{"formula": "Li4CaCdSn2", "sg": "R-3m", "xc": "SevenNet-0 (machine-learned potential)", "remark": "without LO-TO splitting", "highest zone-center phonon frequency [cm-1]": 313}
{"formula": "zinc-blende BAs", "case": "+1.12% shear deformation between [001] and [110]", "xc": "DFT (PBEsol)", "remark": "without LO-TO splitting", "highest zone-center phonon frequency [cm-1]": 697, "experiment": "unstrained BAs (zinc blende, F-43m): highest zone-centre phonon = 698 cm⁻¹ (single crystal, 294 K, Raman spectroscopy)"}
{"formula": "W4N3", "sg": "I4/mmm", "xc": "MACE-MPA-0 (machine-learned potential)", "remark": "without LO-TO splitting", "highest zone-center phonon frequency [cm-1]": 561}
{"formula": "Bi2Cu3Au3", "sg": "Amm2, orthorhombic", "xc": "PET-OMAD-S (machine-learned potential)", "remark": "without LO-TO splitting", "highest zone-center phonon frequency [cm-1]": 196}
{"formula": "TiS2", "sg": "P-3m1, trigonal", "case": "biaxially strained by +3% in the (0001) plane, cell otherwise fixed", "xc": "PBE+D3(BJ)", "remark": "without LO-TO splitting", "highest zone-center phonon frequency [cm-1]": 353}
{"formula": "NiCoRu2", "sg": "P4/mmm, tetragonal", "xc": "PET-OMat-S (machine-learned potential)", "remark": "without LO-TO splitting", "highest zone-center phonon frequency [cm-1]": 231}
{"formula": "GaAlAsSb", "sg": "Pmm2", "xc": "DFT (PBEsol)", "remark": "without LO-TO splitting", "highest zone-center phonon frequency [cm-1]": 342}
{"formula": "NbTaNa2O6", "sg": "R3, rhombohedral", "xc": "SevenNet-0 (machine-learned potential)", "remark": "without LO-TO splitting", "highest zone-center phonon frequency [cm-1]": 899}
{"formula": "NbMo3N4", "sg": "Pm-3m, cubic", "xc": "SevenNet-l3i5 (machine-learned potential)", "remark": "without LO-TO splitting", "highest zone-center phonon frequency [cm-1]": 245}
{"formula": "W3TaS8", "sg": "Pmm2, orthorhombic", "xc": "GFN1-xTB (tight binding)", "remark": "without LO-TO splitting", "highest zone-center phonon frequency [cm-1]": 446}
{"formula": "ordered CdSe0.5Te0.5", "sg": "P3m1, trigonal", "case": "biaxial ε∥ = -1.5%, (0001) plane", "xc": "DFT (PBE)", "remark": "without LO-TO splitting", "highest zone-center phonon frequency [cm-1]": 167}
{"formula": "Al2GaNAs2", "sg": "P3m1, trigonal", "xc": "PET-MAD-S 1.6 (machine-learned potential)", "remark": "without LO-TO splitting", "highest zone-center phonon frequency [cm-1]": 587}
{"formula": "2H-InCuO2", "sg": "P63/mmc, hexagonal", "xc": "PET-OMat-S (machine-learned potential)", "remark": "without LO-TO splitting", "highest zone-center phonon frequency [cm-1]": 679, "experiment": "InCuO2 (3-layer polytype, R-3m): highest zone-centre phonon = 678 cm⁻¹ (powder, Raman)"}
{"formula": "D019 Al3Y", "case": "biaxially strained by -3.6% in the (0001) plane, cell otherwise fixed", "xc": "PET-OMAD-S (machine-learned potential)", "remark": "without LO-TO splitting", "highest zone-center phonon frequency [cm-1]": 330}
{"formula": "EuHfO2S", "sg": "P4/mmm", "xc": "MACE-MPA-0 (machine-learned potential)", "remark": "without LO-TO splitting", "highest zone-center phonon frequency [cm-1]": 486}
{"formula": "TiSiC2", "sg": "P3m1", "case": "+1% biaxial strain in the (0001) plane", "xc": "DFT (PBE)", "remark": "without LO-TO splitting", "highest zone-center phonon frequency [cm-1]": 708}
{"formula": "ordered Sn0.5Ge0.5O2", "sg": "Cmmm, orthorhombic", "case": "biaxial ε∥ = -2%, (001) plane", "xc": "PET-OMat-S (machine-learned potential)", "remark": "without LO-TO splitting", "highest zone-center phonon frequency [cm-1]": 772}
{"formula": "HfMo2C2Si", "sg": "P3m1", "xc": "MACE-MPA-0 (machine-learned potential)", "remark": "without LO-TO splitting", "highest zone-center phonon frequency [cm-1]": 573}
{"formula": "RbK5S6", "sg": "Amm2, orthorhombic", "case": "biaxially strained by -4.5% in the (100) plane, cell otherwise fixed", "xc": "DFT (PBE)", "remark": "without LO-TO splitting", "highest zone-center phonon frequency [cm-1]": 484}
{"formula": "CuPt-ordered InGaSb2", "sg": "R3m", "xc": "DFT (PBEsol)", "remark": "without LO-TO splitting", "highest zone-center phonon frequency [cm-1]": 204}
{"formula": "ordered KBr0.5I0.5", "sg": "P4/mmm, tetragonal", "xc": "PET-MAD-S 1.6 (machine-learned potential)", "remark": "without LO-TO splitting", "highest zone-center phonon frequency [cm-1]": 140}
{"formula": "LiH", "sg": "Fm-3m, cubic", "xc": "DFT (PBEsol)", "remark": "without LO-TO splitting", "highest zone-center phonon frequency [cm-1]": 629, "experiment": "highest zone-centre phonon = 592 cm⁻¹ (zone-centre TO phonon)"}
{"formula": "rhombohedral TiBaO3", "case": "biaxial ε∥ = -0.8%, (10-10) plane", "xc": "DFT (PBE)", "remark": "without LO-TO splitting", "highest zone-center phonon frequency [cm-1]": 536, "experiment": "unstrained TiBaO3 (R3m): highest zone-centre phonon = 522 cm⁻¹ (single crystal, Raman scattering)"}
{"formula": "SiGe9", "sg": "Imm2", "xc": "PET-OMat-S (machine-learned potential)", "remark": "without LO-TO splitting", "highest zone-center phonon frequency [cm-1]": 371}
{"formula": "ZrS2", "case": "two-dimensional structure, -0.75% in-plane biaxial strain", "xc": "DFT (r2SCAN)", "remark": "without LO-TO splitting", "highest zone-center phonon frequency [cm-1]": 354}
{"formula": "SnCuO2", "sg": "P4mm, tetragonal", "xc": "PBE+D3(BJ)", "remark": "without LO-TO splitting", "highest zone-center phonon frequency [cm-1]": 530}
{"formula": "antifluorite K2O", "sg": "Fm-3m, cubic", "case": "+0.8% [111] uniaxial strain", "xc": "DFT (LDA)", "remark": "without LO-TO splitting", "highest zone-center phonon frequency [cm-1]": 240}
{"formula": "Sc2YN3", "sg": "Immm, orthorhombic", "case": "external pressure of 6 GPa", "xc": "DFT (PBE)", "remark": "without LO-TO splitting", "highest zone-center phonon frequency [cm-1]": 555}
{"formula": "Hg3Zn2Se2Te3", "sg": "R3m", "xc": "DFT (PBE)", "remark": "without LO-TO splitting", "highest zone-center phonon frequency [cm-1]": 201}
{"formula": "brucite MgH2O2", "sg": "P-3m1, trigonal", "case": "+2.25% shear deformation between [0001] and [1-100]", "xc": "PBE+D3(BJ)", "remark": "without LO-TO splitting", "highest zone-center phonon frequency [cm-1]": 3749, "experiment": "unstrained MgH2O2 (brucite, P-3m1): highest zone-centre phonon = 3698 cm⁻¹ (powder, FTIR)"}
{"formula": "Pd2GeSi", "sg": "P4/mmm", "xc": "SevenNet-l3i5 (machine-learned potential)", "remark": "doubtful: it relaxed to a cell whose proportions differ from the given one's by over 8%; without LO-TO splitting", "highest zone-center phonon frequency [cm-1]": 172}
{"formula": "CdZn3S2Se2", "sg": "P3m1", "case": "at 8 GPa", "xc": "DFT (PBE)", "remark": "without LO-TO splitting", "highest zone-center phonon frequency [cm-1]": 347}